Computed values

optB86b-vdW gives Ti2Nb2GeSi (P4mm) a density of electronic states g(E) within roughly 0.2 eV on either side of the Fermi level of 0.646 states/eV per atom.
GGA-PBEsol predicts that SnMgN2 (I-42d) (remark: doubtful: two programs disagree under PBEsol) has a direction-averaged hole mass mh (harmonic mean) of 0.346 m_0.
GFN1-xTB (tight binding) gives SiGe (Amm2) a calculated electronic band gap of 0.2 eV. Measurements on Si0.5Ge0.5 (alloy, amorphous) find an optical gap of 1.43 eV (film, hydrogenated a-Si,Ge:H, about 50 at.% Ge, magnetron sputtered, Tauc plot).
r²SCAN gives Sn2Pb4SeTe5 (P3m1) a ΔHf of -0.4 eV atom⁻¹.
PET-OMat-S+D3(BJ) (machine-learned potential) predicts that MoBiN3 (Pmc2_1) has a bulk modulus B of 84 GPa.
SevenNet-0 (machine-learned potential) predicts that B2S3 (Cmc2_1) has an average volume per atom of 15 Å^3/atom. Experimentally, B2S3 (P21/c) has a volume of 20.04 Å³/atom (diffraction).
HSEsol gives Au4MnSc (P4/mmm) a density of electronic states g(E) within roughly 0.4 eV on either side of the Fermi level of 0.279 states/eV per atom, a near-EF spin polarization of 3.54 % and a maximum local spin moment of 4.407 μ_B.
LDA gives Al2PtMo5 (P-4m2) a density of electronic states g(E) within roughly 0.2 eV on either side of the Fermi level of 0.751 states/eV per atom.